First-principles data

formula & space group & case & experimental value & theory & result \\
\hline
hexagonal S6 Ta1 Te2 W3 & P6̄m2, no. 187 & - & - & PBE+D3(BJ) & density ρ 8.481 g/cc; average nearest-neighbor distance 2.506 Å; cell length a 3.264 Å; c-axis length 25.04 Å; average W-site bond length (6 nearest neighbors) 2.522 Å \\
Sn6O & P-31c & - & - & WC & DOS near E_F (about ±0.4 eV) 0.469 states/eV per atom \\
CuBS2 & I-42d & +1% biaxial strain in the (001) plane & - & DFT (PBEsol) & strain energy 1.320 meV/atom \\
TlHgCl3 & Pm-3m & - & - & DFT (r2SCAN) & E_f -0.88 eV per atom \\
cubic Lu-Hg-Sn compound LuHgSn & F4̄3m, no. 216 & - & - & DFT (PBE) & DOS near E_F (about ±0.2 eV) 0.635 states/eV per atom; mean Fermi speed 6.077 10⁵ m/s \\
orthorhombic Ti₂Hf₃Nb₂C₇ (titanium hafnium niobium carbide) & Imm2, no. 44 & - & - & DFT (PBEsol) & first-shell Ti bond distance (max.) 2.241 Å \\
trigonal Ge1 S6 Sr1 Te1 & P3̄1c, no. 163 & - & - & DFT (r2SCAN) & average electron effective mass 0.57 m_0 \\
Sr2TiIrO6 & P4/mmm & - & - & MACE-MPA-0 (machine-learned potential) & modulus of rigidity (Hill average) 74.44 GPa; Young's modulus (Voigt–Reuss–Hill average) 195.1 GPa; C11 269.2 GPa; C12 129.3 GPa; C13 116.5 GPa; C33 278.0 GPa \\
tetragonal Pb1 S1 Se1 Sn1 & P4/mmm, no. 123 & - & - & DFT (PBE) & E_f -0.46 eV per atom \\
HfZrVSe₆ (hafnium zirconium vanadium selenide) & - & 2D slab, +2% biaxial strain in its plane & - & PET-OMat-S (machine-learned potential) & strain energy 4.378 meV/atom; average in-plane stress (tensile positive) 2.079 N/m \\
tetragonal TaTiC₂ (tantalum titanium carbide) & P4/mmm, no. 123 & - & - & PET-OMAD-S (machine-learned potential) & K_0 271 GPa \\
cubic InAlO₃ (indium aluminum oxide) & Pm3̄m, no. 221 & - & - & DFT (PBEsol) & DOS near E_F (about ±0.2 eV) 0.280 states/eV per atom \\
orthorhombic Ba₂LaCu₃O₇ & - & +1.5% biaxial strain in the (001) plane & - & DFT (PBE) & first-shell Cu bond distance (max.) 2.180 Å; lattice strain Δd/d_0 of the (001) planes -1.244 % \\
monoclinic LaAgW₂O₈ (lanthanum silver tungsten oxide) & C2/m, no. 12 & -2% biaxial strain in the (001) plane & - & DFT (PBEsol) & volume per atom 13.4 A^3/atom \\
ScInN2 & P4/mmm & +2.4% uniaxial strain along [110] & - & DFT (PBE) & cell length a 3.277 Å; c-axis length 4.613 Å; density ρ 6.299 g/cc; average nearest-neighbor distance 2.282 Å; minimum distance from N to its nearest neighbors 2.282 Å; first-shell N bond distance (max.) 2.351 Å \\
rhombohedral In₆WO₁₂ (indium tungsten oxide) & R3̄, no. 148 & -0.75% biaxial strain in the (0001) plane & - & HSE06@PBE & calculated band gap E_g 3.77 eV \\
PdTe₂ (palladium telluride) & - & 2D slab & - & HSE06@PBE & calculated direct band gap 1.931 eV \\
trigonal Hg6 Se5 Te1 & P3m1, no. 156 & on the lattice of Cd6Se5Te & - & DFT (PBE) & modulus of rigidity (Hill average) 12.18 GPa; Young's modulus (Voigt–Reuss–Hill average) 33.61 GPa; C11 63.65 GPa; C12 41.96 GPa; C13 33.19 GPa; C33 75.11 GPa \\
tetragonal ordered Si₁.₅Sn₀.₅C & I4̄m2, no. 119 & at 20 GPa & - & PET-OMat-S (machine-learned potential) & volume per atom 13.1 A^3/atom \\
trigonal Ni-Cu-In compound Ni₄Cu₃In₇ & P3m1, no. 156 & at 10 GPa & - & PET-OMat-S (machine-learned potential) & volume per atom 16.7 A^3/atom \\
rhombohedral ordered HfGe₀.₅Sn₀.₅ & R3m, no. 160 & - & - & DFT (PBEsol) & C13 90.76 GPa; C33 183.0 GPa; C44 76.94 GPa; Poisson's ratio (Voigt–Reuss–Hill average) 0.320; longitudinal wave velocity of the polycrystalline aggregate 3.801 km/s; transverse acoustic velocity v_T in polycrystalline form 1.957 km/s \\
hexagonal MoP & - & - & volume = 14.35 Å³/atom (diffraction) & DFT (PBEsol) & volume per atom 14.1 A^3/atom \\
tetragonal Pb3 S1 Sn1 Te3 & P4/mmm, no. 123 & +1% biaxial strain in the (001) plane & - & SevenNet-l3i5 (machine-learned potential) & strain energy 2.057 meV/atom; average in-plane stress (tensile positive) 0.981 GPa \\
monoclinic Pt-Ni-Al compound PtNiAl₂ & P2₁, no. 4 & +0.8% biaxial strain in the (010) plane & - & DFT (PBE) & strain energy 1.615 meV/atom; average in-plane stress (tensile positive) 2.319 GPa \\